DFT results

GFN1-xTB (tight binding) predicts that SSeW (space group P3m1) (remark: doubtful: it relaxed to a cell whose proportions differ from the given one's by over 8%; without LO-TO splitting) has a top optical phonon of 442 cm⁻¹. In experiments on SSeW (P3m1), the highest zone-centre phonon is 422 cm⁻¹ (film, 1 layer, 10 K, Raman).